First-principles data

## RhAuBi4 in No. 12
r2SCAN+rVV10, with independent particles results
film extinction coefficient at 248 nm: 2.58
index of refraction of the film at 248 nm: 1.23

## YAP (yttrium orthoaluminate)
Boltzmann equation in r2SCAN results
wave-like tunneling fraction of the lattice thermal conductivity at 300 K from the Boltzmann transport equation with r2SCAN: 5.34 %
κL anisotropy (max/min) at 300 K from the r²SCAN phonon BTE: 1.25
lattice contribution to the thermal conductivity along the least conducting axis at 300 K, calculated by solving the BTE with the r²SCAN functional: 9.79 W/m-K
mean relative phonon linewidth at 300 K (r2SCAN): 1.5 %
κl,avg (300 K, phonon BTE, r2SCAN): 11.31 W/m-K
experiment: thermal conductivity = 11 W/(m K) (orthorhombic)

## Y3Sc2Al3O12 in Ia-3d
r2SCAN results
relative weight of four-phonon processes in the scattering of heat-conducting phonons at 300 K (r2SCAN Boltzmann transport): 3.3 %

## alpha-Bi2O3 in P21/c
HSE06 results
volume: 17.1 Å3/atom
experiment: volume = 16.47 Å³/atom (diffraction)

## Pb15TiO17 in No. 25
r2SCAN results
bulk modulus B0: 31 GPa

## zirconium silicon telluride in No. 129
Ziman's formula (on r2SCAN's electron-phonon coupling, with PBEsol's spin-orbit correction) results
(1/ρ)(dρ/dT) of the phonon-limited resistivity at 300 K in r2SCAN with any SOC correction: 0.394 % per K

## Nb2O3 in C2/c
isotropic Eliashberg theory in r2SCAN results
superconducting transition temperature from isotropic Eliashberg theory: 0.0 K

## 1T-vanadium(II) chloride
HSE06 results
calculated minimum direct band gap: 4.33 eV

## Th7Ni3 in No. 186
r2SCAN results
density: 11.54 g/cm³
formation energy ΔEcp relative to the most competing phases: -3 meV atom⁻¹
cohesive energy Ec: 5.81 eV atom⁻¹
N(EF): 1.08 per eV per atom

## layered perovskite Sr2VO4
r2SCAN+U with the gap of HSE06, with independent particles results
film extinction coefficient at 365 nm: 0.00
index of refraction of the film at 365 nm: 2.28

## LiBeBO3 in No. 2
PBE0 results
net spin moment: 0.00 Bohr magnetons per atom

## BaHg2Bi in Fm-3m
r2SCAN results
volume: 31.3 Å3/atom

## Na2AuAs in No. 63
strained cells' levels (r2SCAN, without spin-orbit coupling) results
hole deformation potential: 4.1 eV

## Ga2Sb2Te5 in No. 164
r2SCAN+rVV10 results
volume: 29.4 Å3/atom

## rock-salt titanium nitride
r2SCAN, for the best-conducting or the mean polarisation results
ħω_p of the lowest plasmon (most conductive polarisation or polarisation average): 2.74 eV

## AgZn2GaS4 in I-4, bands: hse06, direction: fastest, kelvin: 300, field: 20, length: 50
ensemble Monte Carlo (on r2SCAN's valleys corrected by HSE06) results
maximum electron drift velocity: 1.82 10⁷ cm/s
field required for 90% of maximum electron velocity: 47 kV/cm
field strength at which the electron drift velocity vd peaks: 63 kV/cm
(v_peak − vd(2E_peak))/v_peak for electrons: 27 %
electron vd (20 kV/cm): 0.875 10⁷ cm/s
average carrier energy for electrons under a 20 kV/cm applied field: 0.051 eV

## Ba2SrO3 in No. 71, (103) facet
r2SCAN+rVV10 results
surface energy σ: 0.58 J m⁻²

## Y3In2Ga3O12 in No. 230
an independent-particle absorption spectrum (r2SCAN, shifted to HSE06's gap) results
zero-frequency birefringence at the independent-particle level: 0.000
polarization anisotropy of the absorption onset: 0.00 eV
long-wavelength refractive index (IPA): 1.90
IPA optical dielectric constant: 3.61
absorption coefficient at 589 nm: 0.00 per μm
refractive-index anisotropy Δn at 589 nm (when below the direct energy gap): 0.000

## Rh2O3(II)-type alumina
r2SCAN+rVV10 results
density: 4.09 g/cm³
formation energy ΔEcp relative to the most competing phases: 98 meV atom⁻¹
cohesive energy Ec: 6.48 eV atom⁻¹
experiment: Al2O3 (phase not stated): density = 3.97 g/cm³ (298 K, fiber), cohesive energy = 728.32 kcal/mol (0 K)

## CdGa4P4S in Cm
HSE06 results
net spin moment: 0.00 Bohr magnetons per atom

## Ca2TiWO6 in No. 14
r2SCAN+U+rVV10 results
calculated minimum direct band gap: 1.13 eV

## MnFe4Si3 in No. 229
r2SCAN results
net spin moment: 0.38 Bohr magnetons per atom
experiment: MnFe4Si3 (alloy, P63/mcm): saturation moment per atom = 0.9523 μB (20 K, vibrating-sample magnetometry)

## GeMoO4 in No. 12, (20-1) facet
r2SCAN results
surface energy σ: 1.17 J m⁻²

## Mg2IrCu3 in R-3m, (01-15) surface
r2SCAN results
surface energy σ: 1.61 J m⁻²